Simulation summary

Task: estimate the the learned potential PET-OMATPES, at its own relaxed structure and not DFT's result for Bi2Fe2Mo2O13 (space group P312).
Answer: equilibrium volume predicted by a machine-learned interatomic potential 15.20 Å^3/atom, formation energy from a machine learning potential at its own optimized geometries -1.660 eV atom⁻¹ and MLIP energy above competing phases (MLIP-relaxed structures) 11 meV atom⁻¹

Q: What does the learned potential PET-MAD, at its own relaxed structure and not DFT's give for Mo3N4S7Cl4 (space group P1)?
A: The equilibrium volume predicted by a machine-learned interatomic potential is 25.68 Å^3/atom, the formation energy from a machine learning potential at its own optimized geometries is -0.591 eV atom⁻¹ and the MLIP energy above competing phases (MLIP-relaxed structures) is 73 meV atom⁻¹.

Task: estimate the the learned potential PET-MAD, at its own relaxed structure and not DFT's result for Ti2Cu2S (space group Amm2).
Answer: equilibrium volume predicted by a machine-learned interatomic potential 13.94 Å^3/atom, formation energy from a machine learning potential at its own optimized geometries -0.562 eV atom⁻¹ and MLIP energy above competing phases (MLIP-relaxed structures) 182 meV atom⁻¹

Task: estimate the the learned potential PET-OMat, at its own relaxed structure and not DFT's result for Ho6IrAu2 (space group P-62m).
Answer: equilibrium volume predicted by a machine-learned interatomic potential 25.44 Å^3/atom, formation energy from a machine learning potential at its own optimized geometries -0.660 eV atom⁻¹ and MLIP energy above competing phases (MLIP-relaxed structures) 41 meV atom⁻¹

Q: What does the learned potential PET-MAD, at its own relaxed structure and not DFT's give for TiAl3B2 (space group P3m1)?
A: The equilibrium volume predicted by a machine-learned interatomic potential is 12.58 Å^3/atom, the formation energy from a machine learning potential at its own optimized geometries is -0.473 eV atom⁻¹ and the MLIP energy above competing phases (MLIP-relaxed structures) is 86 meV atom⁻¹.

Task: estimate the the learned potential PET-OMat, at its own relaxed structure and not DFT's result for Tb2Ru2CuGe (space group C2/m).
Answer: equilibrium volume predicted by a machine-learned interatomic potential 17.70 Å^3/atom, formation energy from a machine learning potential at its own optimized geometries -0.430 eV atom⁻¹ and MLIP energy above competing phases (MLIP-relaxed structures) 71 meV atom⁻¹

Q: What does the learned potential PET-OMATPES, at its own relaxed structure and not DFT's give for Li4MnN2 (space group I4/m)?
A: The equilibrium volume predicted by a machine-learned interatomic potential is 9.99 Å^3/atom, the formation energy from a machine learning potential at its own optimized geometries is -0.499 eV atom⁻¹ and the MLIP energy above competing phases (MLIP-relaxed structures) is 99 meV atom⁻¹.

Q: What does the learned potential PET-OMATPES, at its own relaxed structure and not DFT's give for BaCo2Se2 (space group I4/mmm)?
A: The equilibrium volume predicted by a machine-learned interatomic potential is 20.82 Å^3/atom, the formation energy from a machine learning potential at its own optimized geometries is -0.837 eV atom⁻¹ and the MLIP energy above competing phases (MLIP-relaxed structures) is 260 meV atom⁻¹.

Task: estimate the the learned potential PET-OMATPES, at its own relaxed structure and not DFT's result for Ca3La8Co6Ni2 (space group R-3m).
Answer: equilibrium volume predicted by a machine-learned interatomic potential 30.72 Å^3/atom, formation energy from a machine learning potential at its own optimized geometries -0.031 eV atom⁻¹ and MLIP energy above competing phases (MLIP-relaxed structures) 67 meV atom⁻¹

Task: estimate the the learned potential PET-OMATPES, at its own relaxed structure and not DFT's result for Ni3Os3BeSi2 (space group P-62m).
Answer: equilibrium volume predicted by a machine-learned interatomic potential 11.55 Å^3/atom, formation energy from a machine learning potential at its own optimized geometries -0.223 eV atom⁻¹ and MLIP energy above competing phases (MLIP-relaxed structures) 159 meV atom⁻¹

Task: estimate the the learned potential PET-MAD, at its own relaxed structure and not DFT's result for CuPtTe2Cl (space group P3m1).
Answer: equilibrium volume predicted by a machine-learned interatomic potential 24.87 Å^3/atom, formation energy from a machine learning potential at its own optimized geometries -0.506 eV atom⁻¹ and MLIP energy above competing phases (MLIP-relaxed structures) 4 meV atom⁻¹

Q: What does the learned potential PET-OMATPES, at its own relaxed structure and not DFT's give for NiSc3Se6 (space group F222)?
A: The equilibrium volume predicted by a machine-learned interatomic potential is 23.20 Å^3/atom, the formation energy from a machine learning potential at its own optimized geometries is -1.465 eV atom⁻¹ and the MLIP energy above competing phases (MLIP-relaxed structures) is 98 meV atom⁻¹.

Q: What does the learned potential PET-OMat, at its own relaxed structure and not DFT's give for NaTb4Si3 (space group P-31m)?
A: The equilibrium volume predicted by a machine-learned interatomic potential is 24.81 Å^3/atom, the formation energy from a machine learning potential at its own optimized geometries is -0.500 eV atom⁻¹ and the MLIP energy above competing phases (MLIP-relaxed structures) is 143 meV atom⁻¹.

Task: estimate the the learned potential PET-MAD, at its own relaxed structure and not DFT's result for CuMoO4 (space group P4/n).
Answer: equilibrium volume predicted by a machine-learned interatomic potential 15.75 Å^3/atom, formation energy from a machine learning potential at its own optimized geometries -1.524 eV atom⁻¹ and MLIP energy above competing phases (MLIP-relaxed structures) 87 meV atom⁻¹
Measurements on CuMoO4 (P-1) find a volume of 11.13 Å³/atom (diffraction) and a formation enthalpy of -225 kcal/mol, or -1.63 eV/atom (298 K).

Task: estimate the the learned potential PET-MAD, at its own relaxed structure and not DFT's result for KAg4F3 (space group P-3m1).
Answer: equilibrium volume predicted by a machine-learned interatomic potential 18.41 Å^3/atom, formation energy from a machine learning potential at its own optimized geometries -1.329 eV atom⁻¹ and MLIP energy above competing phases (MLIP-relaxed structures) 48 meV atom⁻¹

Q: What does the learned potential PET-MAD, at its own relaxed structure and not DFT's give for Rh6Al7Si2 (space group R-3)?
A: The equilibrium volume predicted by a machine-learned interatomic potential is 14.91 Å^3/atom, the formation energy from a machine learning potential at its own optimized geometries is -0.881 eV atom⁻¹ and the MLIP energy above competing phases (MLIP-relaxed structures) is 71 meV atom⁻¹.